Task: estimate the PET-OMAD-S (machine-learned potential) result for Ca1 Se3 Te1 Zn3 (R3m) (remark: without LO-TO splitting).
Answer: highest zone-center phonon 264 cm-1

Q: What does EAM (force field) give for Ag1 Al1 Co1 (P3m1)?
A: The volume is 15.0 Å³/atom.

Task: estimate the DFT-HSE06 result for double perovskite La₂FeCoO₆ (R-3) (-2.25% uniaxial strain along [0001], other dimensions held).
Answer: magnetic moment 0.50 μB/atom

Task: estimate the CAM-B3LYP result for Ag1 Cl6 Cs1 Ru1 (P312).
Answer: largest spin moment on one atom 1.577 μB

Q: What does r2SCAN+rVV10 give for C14H24CoN2O15As4 (C2/c) (on the lattice of C14H24CoN2O15P4)?
A: The largest spin moment on one atom is 2.632 μB.

Q: What does r2SCAN+D3(BJ) give for C4 O2 Se4 (P2₁/c) (-0.75% biaxial strain in the (010) plane)?
A: The volume is 18.8 Å³/atom.

Task: estimate the DFT-PBEsol result for EuAgTeF (P4/nmm).
Answer: volume 21.0 Å³/atom

Q: What does DFT-r2SCAN give for Cd2 Hg1 Mg3 Te6 (Cm)?
A: The formation energy is -0.74 eV/atom.

Task: estimate the HISS result for Al4 Mn1 Pd2 (R-3m) (spins alternating (10-11) planes).
Answer: magnetic moment 0.00 μB/atom

Task: estimate the DFT-r2SCAN result for Nb3 Ru1 (P4/mmm).
Answer: volume 16.7 Å³/atom

Task: estimate the LAK result for Al2 B2 In1 P1 Sb4 (Imm2) (remark: doubtful).
Answer: electron effective mass 0.32 m_e

Q: What does r2SCAN+rVV10 give for TiSn3SSe7 (Pm) (-1.6% biaxial strain in the (001) plane)?
A: The volume is 24.7 Å³/atom.

Q: What does DFT-r2SCAN give for S5 Se1 Te1 Zn7 (R3m) (+0.5% uniaxial strain along [0001])?
A: The computed band gap is 0.69 eV.

Q: What does DFT-r2SCAN give for Co2 Fe3 Mn2 Ni3 (P4/mmm)?
A: The density of states within about 0.2 eV of the Fermi level is 0.733 states/eV per atom, the spin polarisation near the Fermi level is -39.14 % and the largest spin moment on one atom is 3.134 μB.

Q: What does DFT-PBEsol give for Li2 Pt3 Ti1 (Cmmm)?
A: The lowest optical phonon at the zone centre (negative if imaginary) is 82.80 cm⁻¹.

Task: estimate the DFT-r2SCAN result for Sc6SiC (P2/m).
Answer: formation energy -0.24 eV/atom

Task: estimate the PET-MAD-S 1.6 (machine-learned potential) result for Au7Al3 (C2/m).
Answer: volume 17.3 Å³/atom

Task: estimate the EAM (force field) result for Mo1 W2 (Cmcm) (+2.4% biaxial strain in the (001) plane, other dimensions held).
Answer: energy relative to the unstrained cell 36.69 meV/atom and mean in-plane stress, positive in tension 14.76 GPa

Q: What does DFT-PBEsol give for Al2 Ge1 Mn1 (Cmcm)?
A: The magnetic moment is 0.10 μB/atom.

Task: estimate the PET-MAD-S 1.6 (machine-learned potential) result for Nb1 Ru1 Si1 (P-62m).
Answer: shear modulus (Hill average) 86.82 GPa, Young's modulus (Hill average) 229.1 GPa, elastic constant C11 343.6 GPa, elastic constant C12 119.3 GPa, elastic constant C13 177.8 GPa and elastic constant C33 269.1 GPa

Q: What does rVV10 give for CmPd3 (Pm-3m)?
A: The volume is 18.5 Å³/atom.

Q: What does DFT-HSE06 give for V4O9 (Pnma) (+0.5% uniaxial strain along [010]) (remark: doubtful: the cell isn't fully relaxed)?
A: The volume is 11.9 Å³/atom.
As measured, unstrained V4O9 (Pnma) has a volume of 11.76 Å³/atom (diffraction).

Task: estimate the SCAN+rVV10 result for As1 Cr2 Te6 (P-31m).
Answer: density of states within about 0.2 eV of the Fermi level 0.498 states/eV per atom, spin polarisation near the Fermi level 1.27 % and largest spin moment on one atom 2.978 μB

Task: estimate the DFT-r2SCAN result for Cu5 Ni4 Sn3 (P3m1) (-0.5% biaxial strain in the (11-20) plane).
Answer: lattice constant a 4.212 Å, lattice constant c 10.28 Å, density 9.504 g/cm³, mean distance to the nearest neighbour 2.547 Å, shortest distance from Cu to its first shell of neighbours 2.535 Å and longest distance from Cu to its first shell of neighbours 2.956 Å